HSE06+D3 gives XeF2 [I4/mmm] a mean atomic volume of 23.0 Å^3/atom.

SOGGA predicts that Kr [P63/mmc] has a calculated lowest direct bandgap of 7.226 eV. Measurements on Kr (Fm-3m) find a band gap of 11.59 eV.

DFT-PBEsol predicts that Sn2GeSi5 [P1] has a formation enthalpy of 0.12 eV/atom.

SevenNet-l3i5 (machine-learned potential) gives Mg2Y3Tl [P-3m1] a compression modulus of 46 GPa.